Computed values

With r²SCAN+SOC, we obtain for trigonal RbLi2Au3 (space group P-3m1) an energy of formation of -0.35 eV per atom.
With SevenNet-l3i5+D3(BJ) (machine-learned potential), we obtain for rhombohedral Bi2Te2Se (space group R-3m) an energy of formation of -0.32 eV per atom. In experiments on Bi2Te2Se (R-3m), the formation enthalpy is -102 kJ/mol (at 298 K, by electromotive force measurements).
Calculations on rhombohedral In2Ga2AlAs5 (space group R3m) with GGA-PBEsol yield an energy of formation of -0.26 eV per atom.
With revPBE, we obtain for triclinic SnGe4CSi14 (space group P1) (remark: doubtful: it includes the strain energy of another functional's geometry) an energy of formation of 0.13 eV per atom.